Simulation summary

Crystal; Symmetry; Case; Method; Remark; Result; measured
zinc-blende CdS; F-43m; -; PET-OMat-S (machine-learned potential); -; bulk modulus 54 GPa; CdS (wurtzite, P63mc): bulk modulus = 62 GPa (298 K)
WZ indium phosphide; -; +2% biaxial strain in the (0001) plane, other dimensions held; PBE+D3(BJ); -; theoretical lowest direct bandgap 0.490 eV; InP (P63mc): band gap = 1.42 eV (nanostructure, 300 K, photoluminescence)
trigonal GdScO₃ (gadolinium scandate); P3m1; -; MACE-MPA-0+D3(BJ) (machine-learned potential); -; "C11 234.2 GPa; C12 156.2 GPa; C13 104.8 GPa; C33 184.3 GPa; C44 80.19 GPa"; -
orthorhombic Ag₅InSn₂; Pmm2; at 4 GPa; PET-OMAD-S (machine-learned potential); -; average volume per atom 18.4 Å3/atom; -
trigonal In₂PbHfO₄; P3̄m1; -; PBEsol; -; N(E) within ~0.2 eV of E_F 0.268 states/eV per atom; -
GaInSb2; P3m1; -2% biaxial strain in the (0001) plane; PET-OMat-S (machine-learned potential); -; "strain energy per atom 7.375 meV atom⁻¹; mean in-plane normal stress in the tension-positive convention -1.858 GPa"; -
monoclinic Sc₃Al₂InN₆; C2/m; on the lattice of Sc3Al2GaN6; PBEsol; -; "mean nearest-neighbour (NN) spacing 2.077 angstrom; ⟨d_NN⟩ (In site, 6-fold coordination) 2.250 angstrom"; -
In3P2As; I-4m2; -; r2SCAN; -; "C33 93.14 GPa; C44 43.37 GPa; Hill-averaged Poisson ratio 0.284; empirically estimated Vickers hardness 4.929 GPa; longitudinal acoustic velocity (polycrystalline average) 4.648 km/s; S-wave velocity of the polycrystalline material 2.554 km/s"; -
Al3NAsSb; P3m1; -; PET-OMat-S (machine-learned potential); doubtful: the cell is unstable against strain in DFT; "C11 64.02 GPa; C12 69.80 GPa; C13 48.44 GPa; C33 160.9 GPa; C44 26.61 GPa"; -
hexagonal BaZrIr₆Si₄; P6/mmm; -; PBE; -; average volume per atom 16.8 Å3/atom; -
rock-salt tin monosulfide; -; -; r2SCAN+SOC; -; average volume per atom 24.3 Å3/atom; volume = 24.39 Å³/atom (diffraction)
cubic Sc₆Cr₈Rh₇Ga₈; Fm3̄m; -; PBE; -; enthalpy of formation -0.35 eV atom⁻¹; -
HfNbCN; R3m; -1.5% uniaxial strain along [1-100]; r2SCAN; -; "a-axis lattice constant 3.149 angstrom; lattice parameter c 15.77 angstrom; density ρ 10.84 g cm⁻³; mean nearest-neighbour (NN) spacing 2.225 angstrom; distance from nitrogen to the closest atom in its first coordination shell 2.253 angstrom; longest N–X distance (X = first-shell neighbor) 2.290 angstrom"; -
cubic YCd; Pm3̄m; on the lattice of YZn; PET-OMat-S (machine-learned potential); without LO-TO splitting; ω_max(Γ) 156 1/cm; -
trigonal GaAlN₂; P3m1; +2.25% biaxial strain in the (0001) plane, other dimensions held; GW (G0W0@PBE); -; theoretical lowest direct bandgap 3.494 eV; -
orthorhombic WTeO₆; Pmma; -; PBEsol; doubtful: the gap is so narrow that the bands may be crossed or inverted; theoretical energy band gap 0.03 eV; -
SnSb; P4/mmm; +1.5% uniaxial strain along [110], other dimensions held; r2SCAN; -; "N(E) within ~0.2 eV of E_F 0.530 states/eV per atom; longitudinal stress in uniaxial tension (+) or compression (−) 1.312 GPa"; -
TiBiAl2O6; R3; -; PW91; -; total magnetic moment per atom 0.10 μB/atom; -
orthorhombic Na₉Ga₄; Cmcm; at 1 GPa; r2SCAN; doubtful; N(E) within ~0.4 eV of E_F 0.365 states/eV per atom; -
trigonal HgCd₂S₂Se; P3m1; -; PBEsol; -; bulk modulus 58 GPa; -
Mg2SSe; P4/mmm; -1.5% uniaxial strain along [110]; PBE; -; theoretical lowest direct bandgap 2.245 eV; -
monoclinic PtPd₂NiGe₄; Pm; -; PET-OMat-S (machine-learned potential); -; frequency of the lowest Γ-point optical mode (negative values denote imaginary frequencies) 71.00 1/cm; -
orthorhombic BaSrZr₂O₆; Amm2; -; PBEsol; -; average volume per atom 14.4 Å3/atom; -
monoclinic Cu₃In₂AlO₆; C2/m; +4.5% uniaxial strain along [001], other dimensions held; PBE; -; longitudinal stress in uniaxial tension (+) or compression (−) 10.31 GPa; -